Task: estimate the r²SCAN+rVV10 result for Rb4Pm3TmS8 in R-3m.
Answer: me* 0.64 m0

Task: estimate the DFT (r2SCAN) result for Ge₂O₃F₂ in P1̄.
Answer: number of electrons in occupied 4s states per Ge atom 0.6, mean energy of the filled germanium 4s states measured from the valence band edge -8.71 eV, number of electrons in occupied 4p states per Ge atom 0.9, mean energy of the filled germanium 4p states measured from the valence band edge -5.68 eV, number of electrons in occupied 2p states per O atom 5.0 and mean energy of the filled oxygen 2p states measured from the valence band edge -3.18 eV

Q: What does r²SCAN+rVV10 give for BaSbS₂F in P1̄?
A: The energy above the ground-state hull is 0.0 meV/atom, the E_coh is 4.41 eV per atom, the ρ is 4.54 g cm⁻³ and the formation enthalpy with spin-orbit coupling is -1.998 eV per atom.

Q: What does DFT (r2SCAN) give for ordered BaGe₀.₅Si₀.₅ in Amm2?
A: The bare plasma frequency ωpl is 1.75 eV, the square root of the mean-square Fermi velocity is 3.34 ×10⁵ m/s, the ρ0 × λ is 57.1 ×10⁻¹⁶ Ω m², the minimum plasma frequency is 1.20 eV, the max. plasma freq. is 2.19 eV and the resistivity–mean free path product along the best axis is 36.6 ×10⁻¹⁶ Ω m².

Q: What does r²SCAN+rVV10 give for WNbSeS₃ in Pm?
A: The number of electrons in occupied 4d states per Nb atom is 4.1, the number of electrons in occupied 5d states per W atom is 4.9, the occupied W 5d band center relative to the Fermi level is -3.09 eV, the number of electrons in occupied 4p states per Se atom is 4.2, the occupied Se 4p band center relative to the Fermi level is -3.02 eV and the number of electrons in occupied 3p states per S atom is 4.3.

Task: estimate the r²SCAN+rVV10 result for C10H8N6O7 in P-1.
Answer: me* 5.80 m0

Q: What does DFT (r2SCAN) give for CaZr2Rh3 in P4/mmm?
A: The mean Bader effective charge QB of Ca is 1.30 e, the mean Bader effective charge QB of Zr is 1.65 e and the mean Bader effective charge QB of Rh is -1.53 e.

Q: What does DFT (r2SCAN) give for YRh2PtB in P4/mmm?
A: The total DOS at the Fermi energy calculated with SOC is 0.04 per eV per atom and the E_coh (SOC) is 6.07 eV per atom.

Task: estimate the DFT (r2SCAN) result for YLa₃N₄ in P2/c.
Answer: me* 0.36 m0

Task: estimate the r²SCAN with spin–orbit coupling result for NbRuAs in F-43m.
Answer: valence-band spin splitting Δv 0.00 meV and CB spin splitting 0.00 meV

Task: estimate the r²SCAN with spin–orbit coupling result for Ra2SrSc2O6 in I4/mmm.
Answer: SOC-corrected r2SCAN band gap 3.03 eV

Task: estimate the r²SCAN+rVV10 result for ordered Rb₀.₅K₀.₅HgAs in P3̄m1.
Answer: mean Bader atomic volume of rubidium 28.6 Å^3, mean Bader atomic volume of potassium 21.4 Å^3, mean Bader atomic volume of mercury 31.3 Å^3 and mean Bader atomic volume of arsenic 34.1 Å^3

Task: estimate the DFT (r2SCAN) result for Ga₂Pt₅Ca in Immm.
Answer: CIELAB lightness L* 81, a* coordinate in CIELAB color space 0.00, colour coordinate b* -2 and CIE 1976 a,b chroma 2

Experiment gives Yb2(C2O4)(HPO3)2·4H2O (P-1) a volume of 10.27 Å³/atom (293 K, diffraction).
Q: What does DFT (r2SCAN) give for Yb₂(C₂O₄)(HPO₃)₂·4H₂O in P1̄?
A: The volume per atom is 10.1 Å3/atom.

Task: estimate the r²SCAN+U result for ordered CaW₀.₅Mo₀.₅O₃ in P2₁/c.
Answer: number of electrons in occupied 5d states per W atom 3.3, mean energy of the filled tungsten 5d states measured from the valence band edge -5.44 eV, number of electrons in occupied 4d states per Mo atom 4.1, mean energy of the filled molybdenum 4d states measured from the valence band edge -3.65 eV, number of electrons in occupied 2p states per O atom 5.1 and mean energy of the filled oxygen 2p states measured from the valence band edge -4.60 eV

Q: What does DFT (r2SCAN) give for In₄Mg₅ in P6₃/mcm?
A: The interband ε2 at 0.5 eV is 186, the interband ε2 at 0.75 eV is 92, the interband ε2 at 1 eV is 67, the interband ε2 at 1.25 eV is 44, the interband ε2 at 1.5 eV is 29 and the interband ε2 at 2 eV is 14.

Task: estimate the DFT (r2SCAN) result for LaTiNbO6 in Pna21.
Answer: number of electrons in occupied 5d states per La atom 1.1, mean energy of the filled lanthanum 5d states measured from the valence band edge -2.59 eV, number of electrons in occupied 4f states per La atom 0.2, mean energy of the filled lanthanum 4f states measured from the valence band edge -1.54 eV, number of electrons in occupied 3d states per Ti atom 1.9 and mean energy of the filled titanium 3d states measured from the valence band edge -2.80 eV

Q: What does DFT (r2SCAN) give for In₂Ir₃Nb in P4/mmm?
A: The mean ε2 over 800–2500 nm (interband only, no Drude term) is 26.

Q: What does DFT (r2SCAN) give for Al₂CuW in Cmmm?
A: The volume-specific absorption cross-section σ_abs/V of a small sphere in H₂O (400–700 nm) is 14 μm²/μm³ and the volume-specific absorption cross-section σ_abs/V of a small sphere in H₂O (700–1350 nm) is 6.9 μm²/μm³.

Task: estimate the DFT (r2SCAN) result for Fe2CoSn in F-43m.
Answer: interband ε2 at 3 eV 9.6 and interband ε2 at 5 eV 7.3

Task: estimate the DFT (r2SCAN) result for Pt₂Ca₁₃ in P1̄.
Answer: E_f -0.34 eV per atom

Q: What does r²SCAN+rVV10 give for BaSb₂O₄ in C2/m?
A: The C44 is 14.5 GPa, the C55 is 4.7 GPa, the C66 is 1.9 GPa, the C15 is 3.0 GPa, the C25 is -0.3 GPa and the C35 is -0.3 GPa.

Q: What does r²SCAN+U give for PuRhMnO₆ in C2/c?
A: The energy above the ground-state hull is 158 meV/atom, the ρ is 8.02 g cm⁻³ and the formation enthalpy with spin-orbit coupling is -2.080 eV per atom.

Q: What does DFT (r2SCAN) give for SnPd₂LaSb in P4/nmm?
A: The mean Bader atomic volume of lanthanum is 23.3 Å^3, the mean Bader atomic volume of palladium is 21.6 Å^3, the mean Bader atomic volume of tin is 22.6 Å^3 and the mean Bader atomic volume of antimony is 24.3 Å^3.

Q: What does DFT (r2SCAN) give for Ca6In2NF in Fm-3m?
A: The mean Bader effective charge QB of Ca is 1.32 e, the mean Bader effective charge QB of In is -2.46 e, the mean Bader effective charge QB of N is -2.05 e and the mean Bader effective charge QB of F is -0.95 e.

Task: estimate the DFT (r2SCAN) result for SnVMn₂ in Fm3̄m.
Answer: magnetisation μ0M 0.91 T and spin polarization at EF 81 %

Task: estimate the r²SCAN+rVV10 result for RuTl₃Cl₇ in Cm.
Answer: energy above the ground-state hull 80 meV/atom, E_coh 3.10 eV per atom, ρ 5.22 g cm⁻³ and formation enthalpy with spin-orbit coupling -0.969 eV per atom

Q: What does hybrid DFT (HSE06) give for AgYCaS₃ in Cmcm?
A: The theoretical band-gap energy is 2.57 eV.

Q: What does hybrid DFT (HSE06) give for AuAgO₂ in Pmmm?
A: The theoretical band-gap energy is 0.53 eV.

Q: What does r²SCAN+rVV10 give for Pb₈BaAs₆ in R3̄?
A: The volume per atom is 30.3 Å3/atom.

Task: estimate the hybrid DFT (HSE06) result for KTiCl3 in P1.
Answer: theoretical band-gap energy 2.40 eV

Task: estimate the r²SCAN+rVV10 result for Ba4PN in P2/m.
Answer: interstitial electron count per f.u. 0.28